First-principles data

CuAl2-type Zr$_2$Ni; r2SCAN meta-GGA; volume 18 Å³/atom [experiment: volume 18.47 Å³/atom (diffraction)]